NiIr (I4_1/amd, tetragonal) by r2SCAN → bulk modulus 307 GPa
SnGa3Zn4Sr2 (P-4m2, tetragonal) by LDA (remark: doubtful: it includes the strain energy of another functional's geometry) → enthalpy of formation -0.37 eV/atom
ordered In0.5Ga0.5Te0.75S0.25 (Cmmm, orthorhombic) by HSE06 → theoretical VBM–CBM gap 0.29 eV
Hg2Ga2S3Se (R3m) by PET-OMAD-S (machine-learned potential) (remark: doubtful: it includes the strain energy of another functional's geometry) → enthalpy of formation -0.23 eV/atom
C6H2Cl2O4 (P2_1/c, monoclinic), pressure: 3 GPa by rVV10 → effective mass of electrons 2.71 mₑ
Li3Ag5 (P4/mmm, tetragonal) by r2SCAN+D3(BJ) → N(E) within ~0.2 eV of EF 0.319 states/eV per atom
PbWO3 (Cmmm) by RPA@r2SCAN (remark: doubtful: it includes the strain energy of another functional's geometry) → enthalpy of formation -1.60 eV/atom
chalcopyrite InLiS2 by PET-OMat-S (machine-learned potential) (remark: without LO-TO splitting) → highest-frequency Γ mode without LO–TO splitting 356 cm^-1 [experiment: InLiS2 (Pna21): highest zone-centre phonon 400.4 cm⁻¹ (single crystal, polarized infrared reflectivity fit)]
VTiZrTe6 (Cm, monoclinic) by r2SCAN (remark: not the ground state) → N(E) within ~0.2 eV of EF 0.374 states/eV per atom, spin polarisation in the vicinity of the Fermi level 43.38 %, largest on-site spin moment 1.860 μB
Pt4GeTe5 (R-3m, rhombohedral) by HSE06 → theoretical VBM–CBM gap 0.00 eV
ordered Hf0.6Ti0.4Se1.4Te0.6 (P3m1, trigonal), lattice fixed to that of Hf3Zr2Se7Te3 by r2SCAN+D3(BJ) → average nearest-neighbor distance ⟨dNN⟩ 2.681 Å, ⟨d⟩ from the Ti site to its 6 NNs 2.656 Å
HfPdCu (I4mm), -1.5% biaxial strain in the (110) plane by WC → theoretical VBM–CBM gap 0.00 eV
Ge6Si5C3 (Cm), at 6 GPa by r2SCAN → volume per atom 15.9 Å^3/atom
Mn7MgS4Se4 (P3m1, trigonal), lattice fixed to that of MgZn7S4Se4 by HSE06 → theoretical VBM–CBM gap 1.45 eV
CoOsZr2 (R-3m, rhombohedral) by PBEsol+DMFT (remark: not the ground state) → highest long-lived on-site d-electron moment in the paramagnetic (PM) phase 0.809 μB, max. instantaneous d moment 1.578 μB, quasiparticle mass renormalisation 2.262
ordered Si0.2Ge0.8 (R-3m, rhombohedral), (11-20) in-plane biaxial strain of +2% by HSE06 → volume per atom 23.0 Å^3/atom
NiAu5P (P4/mmm, tetragonal) by PET-OMat-S (machine-learned potential) (remark: without LO-TO splitting) → highest-frequency Γ mode without LO–TO splitting 200 cm^-1
UFeAs2 (P4/nmm) by LDA → N(E) within ~0.2 eV of EF 1.585 states/eV per atom, largest on-site spin moment 0.000 μB
CaNi2Pd2Pb6 (Amm2) by PET-OMat-S (machine-learned potential) → enthalpy of formation -0.12 eV/atom
ordered Ag4Al1.5Ga1.5 (Pm, monoclinic), Pm atomic arrangement with 58% mixed pairs by BLYP → N(E) within ~0.4 eV of EF 0.291 states/eV per atom
NiAg2Sr2O2Se2 (I4/mmm, tetragonal) by PBEsol+DMFT → highest long-lived on-site d-electron moment in the paramagnetic (PM) phase 1.645 μB, max. instantaneous d moment 1.734 μB
Al5PdY (P4/mmm, tetragonal), uniaxial strain ε = -1% along [100] by PBEsol → N(E) within ~0.2 eV of EF 0.314 states/eV per atom, strain energy per atom 1.022 meV/atom, σ (uniaxial, tension positive) -1.814 GPa
Ti2NbMn3 (P4/mmm), -1.5% uniaxial strain along [001] by r2SCAN → mean lateral strain ε_lat 0.363 %
NbTa2TiO8 (C222, orthorhombic) by r2SCAN → volume per atom 11.8 Å^3/atom
V5Ba5O14 (P-3m1, trigonal), pressure: 8 GPa by HSE06 (remark: doubtful) → net magnetization 0.21 Bohr magnetons per atom
CrB-type YSi (Cmcm), +2.25% shear strain between [001] and [010] by PBEsol → N(E) within ~0.2 eV of EF 0.530 states/eV per atom, mean magnitude of the group velocity on the Fermi surface 4.260 10⁵ m/s, strain energy per atom 1.747 meV/atom, shear stress τ 1.152 GPa
C3H5NTe2 (P-1, triclinic), pressure: 2 GPa by r2SCAN+D3(BJ) → theoretical VBM–CBM gap 1.91 eV
Pb2GeCl6 (R-3m) by r2SCAN+rVV10 → effective mass of electrons 0.72 mₑ
Al2Ca (R-3m, rhombohedral) by PBEsol → N(E) within ~0.2 eV of EF 0.493 states/eV per atom, mean magnitude of the group velocity on the Fermi surface 6.574 10⁵ m/s
MnFe4Pt3Pd4 (Pmmm) by r2SCAN (remark: not the ground state) → net magnetization 1.65 Bohr magnetons per atom
Al3Ni4MgCa2 (P-4m2, tetragonal), uniaxial ε_[001] = +1.6%, ε⊥ = 0 by r2SCAN (remark: doubtful) → N(E) within ~0.2 eV of EF 0.576 states/eV per atom
Hf2VRu (P4/mmm) by PBEsol (remark: not the ground state) → vL (polycrystal) 4.594 km s⁻¹, speed of sound (shear waves, polycrystal) 2.435 km s⁻¹, Debye temperature from elastic wave velocities 316.6 K